At the Stillinger-Weber (force field) level, CdHg3Te4 (space group P-4m2) (+1.5% shear strain between [100] and [001]) (remark: without LO-TO splitting) shows a top optical phonon of 193 cm-1. According to PBEsol, Pd₃In₂PCl (space group R3m) has an energy of formation of -0.5 eV/atom. According to PBEsol, Al₃PAsSb (space group Cm) has a volume of 24 Å³/atom. At the PBEsol level, Al₂NP (space group P4̄m2) (Pm ordering, 67% unlike pairs) shows an energy relative to the R3m order of -63.76 meV/atom. At the PBEsol level, TaAl (space group Cmmm) shows a transverse speed of sound in a polycrystal of 2.617 km/s and an elastic Debye temperature of 343.2 K. At the PBEsol level, silica (space group Cc) (external pressure of 2 GPa) (remark: doubtful) shows a hole mass (harmonic mean over directions) of 2.696 m_e. According to PBE, NiAs-type manganese selenide (remark: without LO-TO splitting) has a top optical phonon of 191 cm-1. According to PBEsol, rock-salt vanadium nitride (space group Fm3̄m) has a volume of 8 Å³/atom. Measurements on it find a volume of 8.82 Å³/atom (293 K, diffraction).